{"compound": "BN", "space_group": "P-6m2, hexagonal", "system": "2D sheet, number of layers: 4", "method": "HSE06@PBE", "theoretical band gap E_g [eV]": 5.64, "experiment": "BN (P-6m2): optical gap 6.1 eV (film, 1 layer, 10 K, deep-UV reflectance and photoluminescence)"}
{"compound": "ScGa2PO7", "space_group": "Cm, monoclinic", "method": "GW (G0W0@PBE)", "theoretical band gap E_g [eV]": 6.45}
{"compound": "TiSiC2", "space_group": "R3m, rhombohedral", "system": "(11-20) face, film 8.0 angstroms in thickness", "method": "HSE03", "theoretical band gap E_g [eV]": 1.22}
{"compound": "CdBiO2Cl", "space_group": "P21/m, monoclinic", "system": "2D sheet, number of layers: 2", "method": "HSE06@PBE", "theoretical band gap E_g [eV]": 4.06}
{"compound": "ordered Sn0.5Ge0.5O2", "space_group": "Cmmm, orthorhombic", "method": "HSE06@PBE", "theoretical band gap E_g [eV]": 2.76}
{"compound": "wurtzite CuCl", "space_group": "P63mc, hexagonal", "system": "(10-10) face, film 6.6 angstroms in thickness", "method": "r²SCAN", "remark": "doubtful: the cells may differ in a second way, such as a distortion that only some of them made, so their differences needn't come from the stated change", "theoretical band gap E_g [eV]": 1.61, "experiment": "bulk CuCl (F-43m): band gap 3.3 eV (at the zone centre)"}
{"compound": "CrI2Cl", "system": "sheet", "method": "HSE", "theoretical band gap E_g [eV]": 2.24}
{"compound": "AuTlI4", "space_group": "P21/c, monoclinic", "method": "HSEsol", "theoretical band gap E_g [eV]": 0.70}
{"compound": "BiSbScFeO6", "space_group": "R3, rhombohedral", "method": "GGA-PBEsol", "remark": "doubtful", "theoretical band gap E_g [eV]": 0.91}
{"compound": "2H-AlP", "system": "(11-20) face, film 5.8 angstroms in thickness", "method": "HSE06@PBE", "theoretical band gap E_g [eV]": 2.03, "experiment": "bulk AlP (phase not stated): band gap 2.45 eV (approximate)"}
{"compound": "Ga2TeSe", "space_group": "R3m", "method": "HSE06@PBE", "remark": "doubtful: the step to a band edge, which was taken from another method's bands, may not hold here", "theoretical band gap E_g [eV]": 0.64, "experiment": "GaTe0.5Se0.5 (alloy, monoclinic, C2/m): band gap 1.8 eV (nanostructure, photoluminescence)"}
{"compound": "CdZnTe2", "space_group": "P3m1", "method": "LDA", "theoretical band gap E_g [eV]": 0.58}
{"compound": "LuGaO3", "space_group": "C2/m, monoclinic", "system": "(0 0 1) face, film 17.9 angstroms in thickness", "method": "PBE+D3(BJ)", "theoretical band gap E_g [eV]": 1.70}
{"compound": "In3PAsSb", "space_group": "P3m1, trigonal", "system": "(11-20) face, film 4.4 angstroms in thickness", "method": "HSEsol", "theoretical band gap E_g [eV]": 2.03}
{"compound": "SnSi2CGe2", "space_group": "Imm2, orthorhombic", "system": "(1 0 0) face, film 7.5 angstroms in thickness", "method": "r²SCAN+rVV10", "theoretical band gap E_g [eV]": 0.00}
{"compound": "rock-salt PbSe", "space_group": "Fm-3m", "system": "(001) surface, 12.4 Å film", "method": "GGA-PBE", "theoretical band gap E_g [eV]": 1.07, "experiment": "bulk PbSe (Fm-3m): band gap 0.27 eV (powder, diffuse reflectance)"}
{"compound": "Ge2SnN4", "space_group": "Cc, monoclinic", "method": "HSE06@PBE", "theoretical band gap E_g [eV]": 1.83}
{"compound": "ordered Hf0.5Zr0.5O2", "space_group": "P21, monoclinic", "system": "(0 0 1) face, film 15.7 angstroms in thickness", "method": "GGA-PBEsol", "theoretical band gap E_g [eV]": 2.34}
{"compound": "Cd2Zn2Se3Te", "space_group": "Cm, monoclinic", "system": "(0 1 0) face, film 4.2 angstroms in thickness", "method": "r²SCAN", "theoretical band gap E_g [eV]": 2.82}
{"compound": "SnTiSe4", "system": "sheet", "method": "revPBE", "theoretical band gap E_g [eV]": 0.00}
{"compound": "IrBr3", "space_group": "C2/m, monoclinic", "system": "2D sheet, number of layers: 2", "method": "HSE06@PBE", "theoretical band gap E_g [eV]": 2.92}
{"compound": "Ga2AlAs3", "space_group": "P3m1, trigonal", "system": "(11-20) face, film 8.1 angstroms in thickness", "method": "MS2", "theoretical band gap E_g [eV]": 1.30}
{"compound": "phenacite-type Ge3N4", "system": "(0001) face, film 7.8 angstroms in thickness", "method": "PBE0@PBE", "theoretical band gap E_g [eV]": 2.60}
{"compound": "AlScGaN3", "space_group": "I4mm", "system": "(110) surface, 6.5 Å film", "method": "GGA-PBE", "theoretical band gap E_g [eV]": 1.48}
{"compound": "Ge2STe", "space_group": "R3m", "system": "(11-20) surface, 8.0 Å film", "method": "HSE06@PBE", "theoretical band gap E_g [eV]": 1.20}
{"compound": "Ge4H", "system": "sheet, with Cl for the outermost H", "method": "GGA-PBEsol", "theoretical band gap E_g [eV]": 0.22}
{"compound": "2H-SiC", "space_group": "P63mc", "method": "HSE06@PBE", "theoretical band gap E_g [eV]": 3.22, "experiment": "band gap 3.2 eV (2H)"}
{"compound": "auricupride (AuCu3)", "system": "(1 1 1) face, film 10.7 angstroms in thickness", "method": "GGA-PBEsol", "theoretical band gap E_g [eV]": 0.00, "experiment": "bulk AuCu3 (Pm-3m): band gap 0 eV (a metal, no gap)"}
{"compound": "CsRbY2Cd2N4", "space_group": "P222, orthorhombic", "method": "r²SCANh", "theoretical band gap E_g [eV]": 1.14}
{"compound": "wurtzite CdS", "space_group": "P63mc", "system": "(10-10) surface, 3.6 Å film", "method": "AM05", "remark": "doubtful", "theoretical band gap E_g [eV]": 0.00, "experiment": "bulk CdS (hexagonal, P63mc): band gap 2.42 eV"}
{"compound": "LiCuBr2", "space_group": "P-4m2, tetragonal", "system": "2D sheet, layer number N = 1", "method": "HSE", "theoretical band gap E_g [eV]": 4.13}
{"compound": "ZrSnN2Cl2", "space_group": "C2/m", "system": "sheet, 2 layers", "method": "HSE06@PBE", "theoretical band gap E_g [eV]": 2.58}